First-principles data

Within GGA-PBE, WPbO4 (I4_1/amd) is found to have a calculated minimum direct energy gap of 3.780 eV. Experimentally, WPbO4 (I41/a) has an optical gap of 4.2 eV (room-temperature reflectance maximum).
FeB-type PtY was studied in GGA-PBEsol, where its volume equals 21.4 Å³/atom.